Formula; Space group; System; measured; Theory; Remark; Result
Ge2SiN4; Cc; -1% uniaxial strain along [010]; -; r2SCAN; -; "wavenumber of the lowest-lying optical phonon at the Brillouin zone centre (negative if imaginary) 172.2 1/cm; average high-frequency dielectric constant 4.947; long-wavelength refractive index n∞ averaged over polarisation directions 2.224"
SrBaH4; P4/mmm; -; -; MACE-MPA-0 (machine-learned potential); -; c44 24.00 GPa
MnFeCoNi5; Pmm2; +3.6% biaxial strain in the (001) plane; -; PBEsol; -; "lattice parameter along the a axis 3.600 Å; b lattice parameter 3.658 Å; lattice constant c 6.666 Å; density 8.763 g/cm3; mean NN distance 2.440 Å; minimum first-shell coordination distance d_min of Fe 2.408 Å"
trigonal LuLaO3; P3m1, #156; ε_biax = +3% in the (0001) plane; LuLaO3 (Pnma): optical gap = 5.6 eV (at an unstated temperature, on a single crystal); HSE03; -; theoretical band gap Eg 5.0 eV
TiN; -; -1% uniaxial strain parallel to [001]; -; PET-OMat-S (machine-learned potential); without LO-TO splitting; highest phonon wavenumber at q = 0 (without LO–TO splitting) 513 1/cm
orthorhombic SnHfPb2O6; Pmm2, #25; -; -; PBEsol; -; electron effective mass 0.43 m_0
monoclinic Al2YIn3N6; Cm, #8; -; -; PBE; -; "density 5.464 g/cm3; mean NN distance 2.015 Å; lattice parameter along the a axis 12.76 Å; b lattice parameter 3.459 Å; lattice constant c 8.159 Å; β (conventional cell) 105.3 degrees"
hexagonal ReTe2; P63/mmc, #194; -; -; LDA; -; V/N 24 Å3/atom
orthorhombic ordered Ge0.25Si0.75O2; Cmmm, #65; -; -; r2SCAN+D3(BJ)-ATM; -; theoretical direct band gap 4.978 eV
monoclinic In3Sc2YN6; Cm, #8; ε_biax = -2.4% in the (001) plane; -; PBE; -; "lattice parameter along the a axis 16.61 Å; b lattice parameter 3.248 Å; lattice constant c 5.854 Å; density 6.717 g/cm3; mean NN distance 2.258 Å; minimum first-shell coordination distance d_min of In 2.249 Å"
orthorhombic FeSb2; Pnnm, #58; -; a = 5.82, b = 6.52, c = 3.19 Å (marcasite, single crystal, on the paper's own axes), density = 8.154 g/cm³ (loellingite, 298 K); PBEsol; -; "lattice parameter along the a axis 5.775 Å; b lattice parameter 6.428 Å; lattice constant c 3.118 Å; density 8.588 g/cm3; mean NN distance 2.525 Å; minimum first-shell coordination distance d_min of Sb 2.525 Å"
CoAg; P-6m2; -2.4% uniaxial strain along [1-100]; -; PBEsol; -; magnetic moment per atom 0.9 μB per atom